Computed values

[PET-MAD-S 1.6 (machine-learned potential)] Ni5Pt2IrSi8 [No. 6], under biaxial strain of +2.4% in the (001) plane: volume = 13.5 Å³/atom
[PET-MAD-S 1.6 (machine-learned potential)] Cu2CaSi2 [No. 139]: volume = 16.0 Å³/atom; vs observed: volume = 16.32 Å³/atom (diffraction)
[MACE-MPA-0 (machine-learned potential)] covellite copper(II) sulfide, ε_[0001] = +2.4%, uniaxial: volume = 17.4 Å³/atom; vs observed: unstrained CuS (P63/mmc): volume = 16.97 Å³/atom (diffraction)
[MACE-MPA-0 (machine-learned potential)] iron digermanide (FeGe2) [No. 123]: volume = 14.5 Å³/atom
[PET-OMAD-S (machine-learned potential)] wurtzite zinc telluride: volume = 28.0 Å³/atom; vs observed: volume = 27.59 Å³/atom (diffraction)
[PET-MAD-S 1.6 (machine-learned potential)] CoNiSi4 [R-3m], -0.8% biaxial strain in the (0001) plane: volume = 12.5 Å³/atom
[PET-OMAD-S+D3(BJ) (machine-learned potential)] ordered Mg0.375Zn0.625O [No. 6], ε_[001] = -1%, uniaxial: volume = 11.6 Å³/atom
[PET-OMat-S (machine-learned potential)] ordered Sn0.5GeSi1.5N4 [No. 6], ε_[001] = -2%, uniaxial: volume = 12.1 Å³/atom
[GGA-PBE] Zr3Ge3N8 [R3]: volume = 13.8 Å³/atom
[GFN1-xTB (tight binding)] B7N4P3 [No. 160], under biaxial strain of -1.5% in the (0001) plane: volume = 8.2 Å³/atom
[LDA] Al4Ni [No. 166]: volume = 14.2 Å³/atom
[r²SCAN] ZnCu2Ni [No. 123], under biaxial strain of +1% in the (001) plane: volume = 11.6 Å³/atom; vs observed: unstrained ZnCu2Ni (P4/mmm): volume = 12.01 Å³/atom (diffraction)
[PET-OMat-S (machine-learned potential)] CdZnO2 [R3m]: volume = 14.6 Å³/atom
[EAM (force field)] ordered W0.5Mo0.5Al5 [No. 149], ε_[1-100] = +0.75%, uniaxial: volume = 17.0 Å³/atom
[GGA-PBE] Ni2PdPtGe4 [No. 6], ε_[001] = -2%, uniaxial: volume = 15.2 Å³/atom
[r²SCAN] AlZr2C MAX phase [No. 194], ε_[0001] = -0.5%, uniaxial: volume = 17.3 Å³/atom
[PET-OMat-S (machine-learned potential)] ZnHg2Pd [No. 25], under biaxial strain of -3% in the (001) plane: volume = 18.7 Å³/atom
[GGA-PBE] WTi [No. 221], under biaxial strain of +1% in the (001) plane: volume = 16.1 Å³/atom
[PET-MAD-S 1.6+D3(BJ) (machine-learned potential)] Li4AgF5 [C2/m], +1.5% biaxial strain in the (001) plane: volume = 9.6 Å³/atom
[GGA-PBEsol] Pb2Si3CGe4 [No. 160]: volume = 22.4 Å³/atom
[GFN1-xTB (tight binding)] CSi2 [Imm2]: volume = 14.3 Å³/atom
[GGA-PBEsol] AuCs2AsF6 [No. 225]: volume = 18.5 Å³/atom
[MEAM (force field)] platinum (Pt) [No. 225], under biaxial strain of -1% in the (001) plane: volume = 14.9 Å³/atom; vs observed: unstrained Pt (Fm-3m): volume = 15.08 Å³/atom (diffraction)
[revPBE] WC-type tantalum carbide: volume = 11.7 Å³/atom; vs observed: TaC (Fm-3m): volume = 11.04 Å³/atom (diffraction)